CoPdAs [P4/nmm] by DFT (PBEsol) => atomic volume 13.4 Å3/atom
Fe₃Mn₁₃ [Amm2], -2.4% biaxial strain in the (100) plane by DFT (PBEsol) (remark: doubtful) => unit-cell edge length a 7.192 Å, b-axis length 6.705 Å, c-axis lattice parameter 6.839 Å, D_calc 8.879 g/cm^3, average nearest-neighbor distance ⟨d_NN⟩ 2.383 Å, d_min(Mn–first shell) 2.377 Å
PtSnS₂Se₂ [Pm], on the lattice of TiPtS2Se2 by rev-vdW-DF2 (remark: doubtful) => CBM effective mass 0.56 m_0
Au₂La₃Si₄ [C2/m] by SevenNet-0 (machine-learned potential) => lowest Γ-point phonon frequency excluding acoustic modes (imaginary reported as negative) 54.47 1/cm
KCsTeF₆ [P312], +3.6% shear strain between [0001] and [11-20] by HSE06 hybrid DFT => energy at which optical absorption first reaches 10 per micrometre 5.549 eV, reflectance (589 nm) 3.564 %, index of refraction n for 589 nm light 1.466, extinction coefficient κ (λ = 589 nm) 0.000, index of refraction n for 193 nm light 1.048, extinction coefficient κ (λ = 193 nm) 1.239
Al₃Pt₅ [Pbam] by DFT-LDA (remark: doubtful: it includes the strain energy of another functional's geometry) => heat of formation -0.97 eV per atom [experiment: formation enthalpy = -704 kJ/mol (quoted from the de Boer and Pretorius compilations)]
WTa₂Ge₂ [P4/mbm] by r2SCAN meta-GGA => electronic density of states near the Fermi level (within about 0.2 eV) 0.489 states/eV per atom, modulus of rigidity (Hill average) 107.3 GPa, isotropic Young's modulus in the Voigt–Reuss–Hill (VRH) scheme 276.3 GPa, stiffness matrix element C11 354.6 GPa, stiffness matrix element C12 161.8 GPa, stiffness matrix element C13 160.5 GPa
TiHfAsSb [P3m1], P3m1 order with 12% unlike pairs by r²SCAN-L (remark: doubtful: it includes the strain energy of another functional's geometry) => E − E(P63mc ordering) -51.05 meV atom⁻¹
Ga₄Mn₃PdY₂ [P4̄m2] by HSE06 hybrid DFT => atomic volume 19.3 Å3/atom
AuBiF6 [Fm-3m] by DFT-LDA => heat of formation -1.71 eV per atom
BST50 (BaSrTi₂O₆) [P4/mmm], +1.6% biaxial strain in the (001) plane by TPSS => calculated band gap E_g 1.81 eV [experiment: Ba0.5Sr0.5TiO3 (alloy, Pm-3m): optical gap = 3.2 eV (film, spin-coated at 8000 rpm on Si, annealed at 850 C, Tauc plot from reflectance)]
Zn₂RuTi₃ [P4/mmm], +1% uniaxial strain along [001] by DFT (PBEsol) => electronic density of states near the Fermi level (within about 0.2 eV) 0.460 states/eV per atom, strain energy per atom 0.342 meV atom⁻¹, uniaxial stress σ (positive in tension) 0.892 GPa
Cd₄S₃Se [Pm] by MS1 (remark: doubtful: it includes the strain energy of another functional's geometry) => E − E(Pmn21 ordering) 1.779 meV atom⁻¹
ScAu₅S₄ [P1̄], on the lattice of Au5AsS4 by HSE06 hybrid DFT => calculated band gap E_g 0.56 eV
bismuth niobate (BiNbO₄) [Cmcm] by HSE06 hybrid DFT => median photon energy of the optical transitions 8.024 eV
AuBSe₂ [I4̄2d] by r²SCAN+D3(BJ)-ATM+SOC (remark: doubtful) => m_h* (harmonic average over directions) 0.307 m_0
PdPt₂Co [P4/mmm], spins parallel by r2SCAN meta-GGA => largest local spin magnetic moment μ_spin 2.253 μ_B
TiErSi [P4/nmm], +1.6% biaxial strain in the (110) plane by DFT (PBEsol) => out-of-plane strain ε_⊥ for the (110) orientation -0.803 %
C₈H₁₆N₂O₈S₂ [P1̄], at 4 GPa by r²SCAN+D3(BJ) => lowest Γ-point phonon frequency excluding acoustic modes (imaginary reported as negative) 54.59 1/cm
WMnSrO₆ [P312] by MACE-MPA-0 (machine-learned potential) => stiffness matrix element C44 29.40 GPa, Poisson's ratio (Hill) 0.303, speed of sound (longitudinal, polycrystalline) 5.004 km s⁻¹, polycrystalline transverse sound velocity 2.659 km s⁻¹, Θ_D (elastic) 366.8 K
NaAs₃O₄I₂ [Amm2], at 8 GPa by HSE06 hybrid DFT => calculated minimum vertical band gap 2.226 eV, m_h* (harmonic average over directions) 0.482 m_0
C₁₀H₁₅N₃O₈ [P1], at 4 GPa by rVV10 => atomic volume 7.5 Å3/atom [experiment: C10H15N3O8 (P1) at ambient pressure: volume = 8.78 Å³/atom (291 K, diffraction)]
L12 Pd₃Fe [Pm3̄m] by HSEsol => electronic density of states near the Fermi level (within about 0.2 eV) 0.321 states/eV per atom, spin polarization P close to the Fermi level -52.27 %, largest local spin magnetic moment μ_spin 3.820 μ_B [experiment: ordered moment = 2.72 μB (Cu3Au type, for Fe, ordered state)]
Mo₄Ti₃ [I4/mmm] by r2SCAN meta-GGA => electronic density of states near the Fermi level (within about 0.2 eV) 0.995 states/eV per atom